{"compound": "Cr2S3", "space_group": "C2/m", "method": "r2SCAN", "volume [Å³ per atom]": 17.6}
{"compound": "PrPt5", "space_group": "P6/mmm", "method": "PBE", "volume [Å³ per atom]": 18.9, "measured": "volume 18.10 Å³/atom (diffraction)"}
{"compound": "HfBrCl2", "space_group": "Amm2", "method": "r2SCAN+rVV10", "volume [Å³ per atom]": 27.4}
{"compound": "AgScP2Se6", "space_group": "P-31c", "method": "r2SCAN+rVV10", "volume [Å³ per atom]": 24.3}
{"compound": "Mg2MnPBr3", "space_group": "P3m1", "method": "r2SCAN+rVV10", "volume [Å³ per atom]": 23.4}
{"compound": "LiNi2O4", "space_group": "P4122", "method": "r2SCAN+U", "volume [Å³ per atom]": 9.2}
{"compound": "CsCaCl3", "space_group": "P63/mmc", "method": "r2SCAN+rVV10", "volume [Å³ per atom]": 31.4}
{"compound": "Bi2Cl9", "space_group": "R-3", "method": "r2SCAN", "volume [Å³ per atom]": 40.1}